Calculated properties

ordered TiSi0.5Ge0.5 (Cmmm) by OFR2 => theoretical electronic band gap 0.00 eV
LaPtZn2 (R3m) by r2SCAN meta-GGA => E_f -0.71 eV per atom
AgFeSb (P4/nmm) by DFT (PBEsol) => density of states within about 0.2 eV of the Fermi energy 0.580 states/eV per atom, degree of spin polarisation around EF -30.30 %, G_VRH 28.56 GPa, VRH-averaged elastic modulus E 78.20 GPa, elastic stiffness c11 141.0 GPa, elastic stiffness c12 87.22 GPa
Ge2PbPt3Ti3 (I-4m2) by r2SCAN meta-GGA => lowest zone-center optical phonon frequency (negative if imaginary) 67.90 cm-1
SrLaAuSTe2 (Cmcm) by DFT (PBEsol) => lowest zone-center optical phonon frequency (negative if imaginary) 29.63 cm-1
PtLiAgSb (F-43m) by HSE06 hybrid DFT => lowest zone-center optical phonon frequency (negative if imaginary) 99.06 cm-1
ordered In0.5Al0.5P (R3m) by DFT (PBEsol) => lowest zone-center optical phonon frequency (negative if imaginary) 46.26 cm-1, average electronic part of the relative permittivity 9.504, zero-frequency electronic refractive index (directional average) 3.083 [measured: In0.5Al0.5P (alloy, F-43m): refractive index = 2.9251 (film, at 1735.21 nm, spectroscopic ellipsometry at 1.735 µm)]
Al3Co2Ni (P4/mmm) by r2SCAN meta-GGA => D_calc 6.238 g cm⁻³, average nearest-neighbor distance 2.452 Å, a-axis length 2.829 Å, unit-cell edge length c 8.564 Å, ⟨d⟩ from the Ni site to its 12 NNs 2.589 Å
rock-salt indium(III) phosphide by r²SCAN-L => theoretical electronic band gap 0.00 eV [measured: InP (cubic (-43m), F-43m): band gap = 1.35 eV]
WC-type NbN (P-6m2), +1.2% shear strain between [11-20] and [0001] by SOGGA (remark: without LO-TO splitting) => ω_max(Γ) 564 cm-1
AlAsO4 (aluminium arsenate) (I4_1/amd) by DFT (PBEsol) => average electronic part of the relative permittivity 3.852, zero-frequency electronic refractive index (directional average) 1.963, extraordinary minus ordinary refractive index 0.219 [measured: AlAsO4 (trigonal, P3121): refractive index = 1.596 (at 589.6 nm)]
CdSeSnTe (P4mm) by r2SCAN meta-GGA => density of states within about 0.2 eV of the Fermi energy 0.159 states/eV per atom, average electron speed at the Fermi level 6.606 10⁵ m/s
γ′-AlPt3, (110) biaxial strain, ε = -1.6% by r2SCAN meta-GGA => lowest zone-center optical phonon frequency (negative if imaginary) 92.52 cm-1
PPdRu (F-43m) by BEEF-vdW => cell volume per atom 14.8 Å3/atom
Sc2Mn2CoNi3 (Fmmm) by HSE06 hybrid DFT => magnetization M 1.27 μB per atom
ReAg8 (I4/mmm), on the lattice of RePt8 by HSEsol => density of states within about 0.2 eV of the Fermi energy 0.336 states/eV per atom, degree of spin polarisation around EF -37.95 %, largest single-site spin moment (m_max) 2.489 μB